DFT results

With DFT-PBEsol, we obtain for Mn3B4 (space group Immm) a volume of 7.7 Å³/atom. In experiments on Mn3B4 (Immm), the volume is 8.24 Å³/atom (diffraction).
Calculations on YAg (space group Pm-3m) with RPBE yield a volume of 25.1 Å³/atom. When it is measured, the volume is 23.70 Å³/atom (diffraction).
Calculations on In3Gd (space group Pm-3m) with B3LYP yield a volume of 26.4 Å³/atom.
Calculations on 211 MAX phase AlTa2C with optB88-vdW yield a volume of 14.4 Å³/atom.
With PBEsol, at 300 K with vibrations, on the crystal relaxed again in that, we obtain for ThO2 (space group Fm-3m) a volume of 14.4 Å³/atom. In the lab, it shows a volume of 14.63 Å³/atom (diffraction).
Calculations on BiO(IO3) (space group Pca21) with revTPSS yield a volume of 14.9 Å³/atom. In the lab, BiO(IO3) (Pca21) shows a volume of 14.96 Å³/atom (296 K, diffraction).
Calculations on V2CaO6 (space group C2/m) with PBE+U (remark: it relaxed far from the starting structure) yield a volume of 15.7 Å³/atom.
Calculations on cubic Co3O4 with revPBE yield a volume of 9.7 Å³/atom. Experiment gives it a volume of 9.37 Å³/atom (diffraction).